First-principles data

A (11-20)-cut slab of AlSr (approximately 9 Å thick, with Sn on the outermost Al sites) was studied in BEEF-vdW, where its work function equals 3.46 eV.
Within r²SCAN, the (110) surface of InTeS (space group P21/c) (8.4 Å film) (remark: doubtful) is found to have a work function of 5.14 eV.
Within DFT-LDA, the trigonal Ga2Ni2LaMg (11-20) surface (space group #164) (6.3-Å-thick slab) is found to have a work function of 4.09 eV.
The (11-20) surface of Y2RhZn6 (space group P-3m1) (11.1 Å film) was studied in r²SCAN, where its work function equals 4.09 eV.
The (110) surface of K2Pd3Se4 (space group Fmmm) (10.9 Å film) was studied in HISS, where its work function equals 4.64 eV.
Within HSEsol, the tetragonal Sc4PS4 (110) surface (space group #87) (11.5-Å-thick slab) is found to have a work function of 3.54 eV.
Within r²SCAN+SOC, the (110) surface of RhCu4Zn5 (space group P4/mmm) (6.3 Å film) (remark: doubtful: the cells may differ in a second way, such as a distortion that only some of them made, so their differences needn't come from the stated change) is found to have a work function of 4.74 eV.
Within r²SCAN+rVV10, the orthorhombic CrV5 (100) surface (space group #65) (10.4-Å-thick slab) is found to have a work function of 4.83 eV.
The (110) surface of FeSi2 (space group P4/mmm) (5.7 Å film) was studied in DFT-LDA, where its work function equals 5.09 eV. When FeSi2 (Cmce) is measured, the work function is 4.7 eV (film, ultraviolet photoelectron spectroscopy).
Within r²SCAN, the tetragonal AlPt2Hf2Sb (110) surface (space group #122) (6.6-Å-thick slab) is found to have a work function of 4.18 eV.
The (001) surface of PdNi4S8 (space group F-43m) (14.2 Å film) was studied in r²SCAN, where its work function equals 5.52 eV.
Within HSE12, the tetragonal Au2NiMo (110) surface (space group #99) (3.9-Å-thick slab) is found to have a work function of 4.76 eV.
the orthorhombic AlTi2O5 (001) surface (space group #63) (14.5-Å-thick slab) was studied in optPBE-vdW, where its work function equals 3.63 eV.
Within GGA-PBEsol, the orthorhombic Zn5Pd (110) surface (space group #38) (4.6-Å-thick slab) is found to have a work function of 4.54 eV.
the cubic RhCa8 (111) surface (space group #225) (6.4-Å-thick slab) was studied in r²SCAN (remark: doubtful), where its work function equals 2.79 eV.
Within r²SCAN+rVV10, the monoclinic Sn6Cu3Co (001) surface (space group #14) (9.1-Å-thick slab) is found to have a work function of 4.28 eV.
Within HISS, the trigonal ScYSe2 (11-20) surface (space group #164) (9.5-Å-thick slab) is found to have a work function of 2.69 eV.
An I_Te center in a sheet of Ga2S2Te (sublattice concentration 1/12) was studied in r²SCAN, where its work function equals 5.46 eV.
the tetragonal AgPt2Mo (110) surface (space group #123) (3.9-Å-thick slab) was studied in WC, where its work function equals 4.92 eV.
Within OFR2, the tetragonal PtCuCaGe2 (100) surface (space group #119) (8.4-Å-thick slab) is found to have a work function of 3.94 eV.
Within r²SCAN, a (100)-cut slab of MnCr5 (~13 Å thick ({100} of the parent cubic lattice)) (remark: doubtful) is found to have a work function of 3.73 eV.
the monoclinic NiHf2GeSi (010) surface (space group #12) (7.7-Å-thick slab) was studied in BEEF-vdW, where its work function equals 4.51 eV.
Within HISS, the monoclinic TaTi2Zr3N6 (010) surface (space group #12) (14.0-Å-thick slab) is found to have a work function of 2.62 eV.
Within r²SCAN, the hexagonal Pt2YbB (11-20) surface (space group #180) (6.2-Å-thick slab) is found to have a work function of 3.87 eV.